First-principles data

crystal & symmetry & system & observed & theory & remark & result \\
\hline
zinc-blende AlP & - & v$_\text{Al}^{0}$ center, 32-atom cell & undoped AlP (F-43m): band gap = 2.45 eV (300 K, indirect) & PBE & doubtful: the moment doesn't fit the electron count, so bands are partly filled on this k-mesh & theoretical maximum gap around the Fermi energy 1.173 eV; theoretical energy gap between occupied and unoccupied states 0.000 eV \\
zinc-blende CdS & F-43m & - & volume = 24.81 Å³/atom (diffraction) & PBE+D3(BJ) & - & cell volume per atom 24.9 A^3/atom \\
β-Si$_{3}$N$_{4}$(0001) surface & - & 4.4 Å film & - & LDA & - & ionisation energy 6.11 eV \\
lonsdaleite (C) & P63/mmc & (0001) surface, 12.5 Å film, hydrogen-capped & - & r2SCAN+D3(BJ) & - & ionisation energy 3.22 eV \\
ScGaAlInO$_{6}$ & R3 & - & - & RPBE & - & conduction-band effective mass 0.35 m_0 \\
Sr$_{2}$N(11-20) surface & R-3m & 5.7 Å film & - & PBE & - & density of states N(E) averaged over approximately E$_{F}$ ± 0.2 eV 0.630 states/eV per atom \\
chalcopyrite CuGaS$_{2}$(110) surface & I-42d & 3.8 Å film & - & revPBE & - & ionisation energy 5.66 eV \\
Cd2Sn2As3P & C2 & - & - & PBE & - & mean nearest-neighbour (NN) distance of arsenic for a coordination number of 4 2.671 angstrom; mean nearest-neighbour (NN) distance of phosphorus for a coordination number of 4 2.582 angstrom \\
Cd$_{5}$ZnSe$_{3}$Te$_{3}$ & Cm & Se$_\text{Te}^{0}$ center (next to 3 Cd and 1 Zn), 36-atom cell, from the pure elements & - & r²SCAN & - & defect formation energy -0.45 eV \\
CoNi(11-20) surface & P-6m2 & 6.1 Å film & - & MEAM (force field) & - & γ$_{surf}$ 2.00 J m-2 \\
Pd2Si & P31m & neutral Si vacancy (site 2 of 2), 27-atom cell, Pd-rich & - & LDA & doubtful: it includes the strain energy of another functional's geometry & defect formation energy 1.52 eV \\
delafossite CuRhO$_{2}$ & R-3m & - & a = 3.082, c = 17.094 Å (powder X-ray diffraction at room temperature) & PBEsol & - & unit-cell edge length a 3.072 angstrom; unit cell dimension c 16.95 angstrom; calculated density 7.135 g/cm³; nearest-neighbor distance averaged over all atoms 1.877 angstrom; minimum nearest-neighbour distance 1.824 angstrom \\